Q: What does DFT (r2SCAN) give for Heusler MgNi2In [Fm-3m] (metal: Mg, role: anode)?
A: The average voltage vs. Mg down to 0.05 V is 0.10 V, the magnesium storage capacity with a lower cutoff voltage of 0.05 V is 104 mAh/g and the ΔV/V0 after Mg uptake to a lower cutoff of 0.05 V is 23 %.

Task: estimate the r2SCAN+U result for Co3LiGe2O8 [No. 12].
Answer: calculated Eg^dir 0.71 eV

Task: estimate the r2SCAN+rVV10, from the elastic constants result for Bi2AgRbSe4 [No. 166].
Answer: compressional wave speed in the polycrystal 3.21 km s⁻¹, polycrystalline shear wave velocity vs 1.54 km s⁻¹ and elastic Debye temperature 170 K

Q: What does DFT-PBE give for Co3V2NbSb3 [No. 44]?
A: The net magnetization is 0.3 μB per atom.

Q: What does r2SCAN+U give for Mn3Ba5As2F10 [No. 99]?
A: The mass per unit volume is 5.21 g/cm³.

Q: What does DFT (r2SCAN) give for BiAgBa [No. 194]?
A: The mass per unit volume is 7.50 g/cm³, the formation energy with respect to competing phases is -69 meV atom⁻¹, the cohesion energy is 3.19 eV per atom and the total density of states (TDOS) at EF is 0.004 per eV per atom.

Q: What does DFT (r2SCAN) give for Re3WNb2RbTe6 [No. 6]?
A: The net magnetization is 0.0 μB per atom.

Task: estimate the DFT (r2SCAN) result for CuLiS [No. 2] (spin polarisation off).
Answer: E_f -0.8 eV per atom

Task: estimate the r2SCAN+rVV10 result for arsenic(V) fluoride [No. 79].
Answer: bulk modulus K 15 GPa

Task: estimate the the Hubbard-I limit (on PBEsol, with multiplets scaled to measurement) result for EuBa2AsO6 [No. 225].
Answer: valence-band-to-4f charge-transfer energy 2.8 eV and rare-earth valence (Hubbard-I) 3

Task: estimate the DFT (r2SCAN) result for TiGaTe [No. 139].
Answer: bulk modulus K 87 GPa

Task: estimate the DFT (r2SCAN) result for NaGaTi2O6 [Pm] (no spin).
Answer: mass per unit volume 3.70 g/cm³ and cohesion energy 5.83 eV per atom

Q: What does hybrid DFT (HSE06) give for AuCsSe [No. 63]?
A: The calculated Eg^dir is 2.88 eV.

Q: What does r2SCAN+rVV10 give for Sb2Te2S [P-3m1]?
A: The mean atomic volume is 30 Å3/atom.

Q: What does DFT (r2SCAN) give for PtPrH5 [No. 26]?
A: The lowest optical phonon frequency ω_opt(Γ) is 57 cm⁻¹ and the maximum phonon frequency ω_max at the Gamma point (no NAC) is 2189 cm⁻¹.

Q: What does hybrid DFT (HSE06) give for Cs2SiTe3 [No. 12]?
A: The calculated electronic band gap is 1.8 eV.

Q: What does DFT (r2SCAN) give for MnTaB [No. 189]?
A: The E_f is -0.6 eV per atom.

Q: What does DFT (r2SCAN) give for Si7O23B6 [No. 1]?
A: The E_f is -2.8 eV per atom.

Task: estimate the DFT (r2SCAN) result for FePdF6 [P2/c].
Answer: net magnetization 0.0 μB per atom

Task: estimate the r2SCAN+rVV10 result for Ca3ZnMn2N4 [P3m1].
Answer: E_f -0.8 eV per atom

Task: estimate the r2SCANh result for Cu2LiPS4 [No. 31].
Answer: calculated electronic band gap 2.6 eV

Task: estimate the hybrid DFT (HSE06) result for K2TiF6 [Fm-3m].
Answer: calculated electronic band gap 7.3 eV

Q: What does r2SCAN+rVV10 give for BeK3H5 [No. 62]?
A: The mass per unit volume is 1.49 g/cm³, the formation energy with respect to competing phases is 11 meV atom⁻¹ and the cohesion energy is 2.40 eV per atom.

Task: estimate the DFT-PBEsol result for lutetium digermanate [No. 12].
Answer: net magnetization 0.0 μB per atom